Calculated properties

Calculations on F$_{6}$MnPb$_{2}$ (C2/m) with r2SCAN+U yield an atomic volume of 14.9 Å³ per atom.

With DFT (r2SCAN), we obtain for BiMgNa (Cmc2$_{1}$) a magnetic moment of 0.00 μ_B/atom.

With DFT (r2SCAN), we obtain for BeNTa$_{3}$ (Cmcm) an enthalpy of formation of -0.77 eV per atom.

Calculations on ScTeBr (Pmmn) with r2SCAN+D4 yield a calculated band gap E$_{g}$ of 0.85 eV.

With r2SCAN+rVV10, we obtain for RbInSe2 (C2/c) a calculated band gap E$_{g}$ of 2.13 eV.

Calculations on Mn6P2Se3 (R-3m) with r2SCAN+rVV10 yield a largest local moment of 4.34 μB, a net magnetization of 0.00 T and an energy change from FM to the most stable non-FM ordering of -233 meV per magnetic atom.

With r2SCAN+rVV10, we obtain for K$_{2}$S$_{4}$TaTl (Ama2) an atomic volume of 28.1 Å³ per atom.

With DFT (r2SCAN), we obtain for Th2N2Se (P-3m1) (substrate: AlN(0001)) a misfit strain for the best simple lattice match to AlN(0001) of 23.1 %, a misfit strain for the best symmetry-preserving match to AlN(0001) of 11.2 % and a minimum coincidence cell area A$_{min}$ on AlN(0001) for misfit up to 2% of 59 Å².

With DFT (r2SCAN), we obtain for Ba2Si5N8 (R3m) an atomic volume of 13.4 Å³ per atom.

Calculations on Br$_{4}$CuFe (P$\bar{4}$2c) with hybrid DFT (HSE06) yield a calculated band gap E$_{g}$ of 2.38 eV.

Calculations on HgPt$_{2}$Zn (P4/mmm) with DFT (r2SCAN) yield an enthalpy of formation of -0.33 eV per atom.

With r2SCAN+D4, we obtain for Ti3VS4 (P-3m1) a mean discharge potential against lithium with a lower cut-off of 0.05 V of 0.67 V, a lithium storage capacity with a lower cutoff voltage of 0.05 V of 664 mAh/g and a volume change on Li uptake down to 0.05 V of 106 %.

Calculations on Ni$_{2}$Sb$_{2}$TiZn (R3m) with DFT (r2SCAN) yield a magnetic moment of 0.00 μ_B/atom.

Calculations on F$_{6}$NaP (P2$_{1}$/c) with DFT (r2SCAN) yield a shear modulus μ of 10 GPa and an elastic modulus of 24 GPa.

Calculations on VMn2Sb3 (P63/mcm) with DFT (r2SCAN) yield an atomic volume of 21.8 Å³ per atom.

With constrained RPA (on PBEsol's bands without spin), we obtain for Cs$_{2}$CuF$_{4}$ (I4/mmm) an on-site Coulomb repulsion U in the frontier d bands from constrained RPA of 7.3 eV, an on-site exchange interaction J of the frontier d bands in the constrained random-phase approximation of 0.57 eV, a cRPA U/W ratio of the frontier d bands of 4.00 and an ion-to-ion electron-transfer cost over the orbitals' spread due to hopping of 3.43.

Calculations on anti-Ruddlesden-Popper Ba4Sb2O (I4/mmm) with DFT-PBE yield an atomic volume of 36.8 Å³ per atom. Experimentally, it has a volume of 33.55 Å³/atom (diffraction).

Calculations on melanothallite (Cl$_{2}$Cu$_{2}$O) with DFT (r2SCAN) yield an energy change from FM to the most stable non-FM ordering of -21 meV per magnetic atom.

With DFT (r2SCAN), we obtain for FeNa$_{2}$O$_{8}$S$_{2}$ (P$\bar{1}$) a largest local moment of 3.44 μB, a net magnetization of 0.00 T and an energy change from FM to the most stable non-FM ordering of -5 meV per magnetic atom.

With r2SCAN+rVV10, we obtain for K$_{2}$MnS$_{2}$ (Ibam) a magnetic moment of 0.00 μ_B/atom.

With r2SCAN+rVV10, we obtain for Cr$_{2}$F$_{3}$O$_{3}$ (Fdd2) an enthalpy of formation of -2.26 eV per atom.

With DD-r2SCANH, we obtain for AlP3O9 (R-3) an energy by which the lowest direct gap exceeds the band gap with the DD-r2SCANH functional of 0.00 eV.

With r2SCAN+U, we obtain for MgMn$_{2}$O$_{4}$ (I4$_{1}$/amd) (gap: HSE06, wavelength: 589, thickness: 500) a calculated Kane energy parameter of the lowest vertical band-to-band transition of 0.14 eV.

With DFT-PBE, we obtain for EuPbPd (Pnma) an enthalpy of formation of -0.65 eV per atom.